Co2P2O7 (space group C2/m) by HISS => volume 10.8 Å³/atom [lab value: volume = 11.36 Å³/atom (298 K, diffraction)]
monoclinic Ti2Mo2C3 (space group C2/m, No. 12), biaxially strained by +2.25% in the (001) plane by SG4 => volume 11.4 Å³/atom
cubic RuCu7 (space group Fm-3m, No. 225) by GFN1-xTB (tight binding) => volume 13.9 Å³/atom
tetragonal HfTiN2S (space group I4mm, No. 107), biaxially strained by -1% in the (001) plane by MS0 => volume 18.0 Å³/atom
orthorhombic TiNbCSi (space group Pmm2, No. 25) by DFT (PBEsol) => volume 13.7 Å³/atom
orthorhombic YCu3Zn2 (space group Cmmm, No. 65) by DFT (PBEsol) => volume 15.0 Å³/atom
tetragonal Nb2IrPt5 (space group I4/mmm, No. 139) by HSE12s => volume 15.3 Å³/atom
orthorhombic ordered Cd0.5Zn0.5S0.25Te0.25Se0.5 (space group Amm2, No. 38) by Stillinger-Weber (force field) => volume 25.8 Å³/atom
hexagonal ordered SrAg4Zn0.5Hg0.5 (space group P-6m2, No. 187) by rMS-RPBEl => volume 22.0 Å³/atom
cubic Laves phase TaCr2, uniaxial [111] strain of -2% by BEEF-vdW => volume 13.8 Å³/atom [lab value: unstrained TaCr2 (P63/mmc): volume = 14.11 Å³/atom (diffraction)]
trigonal MoBr6 (space group P-31m, No. 162) by PET-MAD-S 1.6+D3(BJ) (machine-learned potential) => volume 28.7 Å³/atom
rhombohedral Ta6CSb (space group R-3, No. 148) by DFT (r2SCAN) => volume 17.0 Å³/atom
orthorhombic LaSbS2F2 (space group Pmn21, No. 31), biaxially strained by +1.5% in the (001) plane by DFT (PBEsol) => volume 18.8 Å³/atom
BeTe (space group F-43m), -1.5% uniaxial strain along [110] by hybrid DFT (HSE06) => volume 22.1 Å³/atom
WGa (space group Cmcm) by hybrid DFT (HSE06) => volume 15.2 Å³/atom
monoclinic GeSO (space group Cm, No. 8) by r²SCAN+rVV10 => volume 15.5 Å³/atom
tetragonal Ca4GaP (space group P4/mmm, No. 123) by DFT (PBEsol) => volume 28.9 Å³/atom
Heusler TiCo2Al (space group Fm-3m) by DFT (PBEsol) => volume 12.0 Å³/atom
tetragonal NiPdIn4 (space group P4/mmm, No. 123) by HSE12s+SOC => volume 20.6 Å³/atom
PbSn2Te2Se (space group C2) by DFT (PBEsol) => volume 30.2 Å³/atom
rhombohedral SrNiCuGa (space group R3m, No. 160) by r²SCAN-L => volume 20.1 Å³/atom
rhombohedral ordered In0.25Ga0.75P0.75Sb0.25 (space group R3m, No. 160), biaxially strained by +1% in the (0001) plane by GFN1-xTB (tight binding) => volume 24.7 Å³/atom
In4AsPBi2 (space group I-4) by MS0 => volume 32.1 Å³/atom
cubic GdB6 (gadolinium hexaboride) (space group Pm-3m, No. 221) by hybrid DFT (HSE06) => volume 9.8 Å³/atom [lab value: volume = 9.93 Å³/atom (diffraction)]